First-principles data

| compound | space group | system | theory | remark | result | experiment |
|---|---|---|---|---|---|---|
| MoTi$_3$Si$_8$ | Amm2 | - | SevenNet-0 (machine-learned potential) | - | volume per atom 14.2 Å^3/atom | - |
| CuNi | P4/nmm | - | r²SCAN | doubtful: it includes the strain energy of another functional's geometry | heat of formation 0.04 eV/atom | - |
| In$_3$PSb$_2$ | I4/mmm | - | GGA-PBE | - | N(E) within ~0.2 eV of E$_F$ 0.610 states/eV per atom | - |
| WTa$_2$HfC$_4$ | R3m | - | MACE-MPA-0 (machine-learned potential) | - | bulk modulus B$_0$ 360 GPa | - |
| Fe2Pt3CoNi2 | Pmm2 | - | GGA-PBEsol | - | volume per atom 12.6 Å^3/atom | - |
| WC-type tantalum monocarbide | P-6m2 | - | WC | - | N(E) within ~0.2 eV of E$_F$ 0.835 states/eV per atom; average band velocity magnitude at E$_F$ 3.656 10⁵ m/s | - |
| cubic perovskite cesium cadmium fluoride | Pm-3m | under uniaxial strain of +2.4% in the [001] direction | GGA-PBE | - | volume per atom 19.1 Å^3/atom | - |
| InCd$_2$Ag$_4$Pd | R-3m | - | GGA-PBE | - | volume per atom 18.9 Å^3/atom | - |
| Al$_4$NiPt | I422 | - | GGA-PBE | - | heat of formation -0.57 eV/atom | - |
| silver(I) carbonate | C2/m | at a pressure of 2.5 GPa | GGA-PBE | doubtful | hole conductivity effective mass (directional harmonic mean) 1.453 m_0 | - |
| HfTaSi$_2$ | P2$_1$/m | - | PBE+rVV10L | - | theoretical band-gap energy 0.00 eV | - |
| Al$_6$P$_5$As | Cm | fixed Ga$_6$P$_5$As cell | GGA-PBEsol | doubtful | electron effective mass m* 0.31 m_0 | - |
| WTaS$_4$ | - | two-dimensional crystal | r²SCAN | - | lowest zone-center optical phonon frequency (negative if imaginary) 117.3 1/cm | - |
| potassium arsenite | R-3m | - | MACE-MPA-0 (machine-learned potential) | - | lowest zone-center optical phonon frequency (negative if imaginary) -191.0 1/cm | - |
| Ba2InSbSe5 | Cmc21 | -3% biaxial strain in the (001) plane | LDA | - | volume per atom 27.9 Å^3/atom | unstrained Ba2InSbSe5 (Cmc21): volume = 29.56 Å³/atom (153 K, diffraction) |
| NbZrMo2Si8 | Amm2 | - | PW91 | - | N(E) within ~0.4 eV of E$_F$ 0.412 states/eV per atom | - |
| ordered Mg$_{0.625}$Zn$_{0.375}$O | R3m | - | GGA-PBEsol | - | a-axis length 2.997 Å; lattice constant c 58.55 Å; D$_{calc}$ 4.875 g/cm^3; average distance from each atom to its closest neighbor 2.111 Å | - |
| Ru$_2$BiLaO$_6$ | R32 | - | GGA-PBEsol | - | heat of formation -1.58 eV/atom | - |
| InC | P6$_3$/mmc | - | vdW-DF2 | doubtful: it relaxed to a cell whose proportions differ from the given one's by over 8% | volume per atom 19.2 Å^3/atom | - |
| SnPt4Se10 | - | sheet | GGA-PBE | - | CBM depth below vacuum 4.34 eV | - |
| ordered CuCl$_{0.25}$I$_{0.75}$ | Cm | at a pressure of 0.5 GPa | GGA-PBEsol | - | theoretical E$_g$^dir 0.735 eV | - |
| ordered Sc$_{0.6}$Ga$_{0.2}$Al$_{0.2}$N | Cm | fixed In$_3$GaAlN$_5$ cell | GGA-PBEsol | doubtful | hole conductivity effective mass (directional harmonic mean) 0.720 m_0 | - |
| ordered Cd$_{0.5}$Zn$_{0.5}$Sb$_2$ | F222 | - | r²SCAN | - | volume per atom 29.9 Å^3/atom | - |
| FeCr2CSn | P4/mmm | - | MACE-MPA-0 (machine-learned potential) | without LO-TO splitting | highest optical phonon frequency at Γ 563 1/cm | - |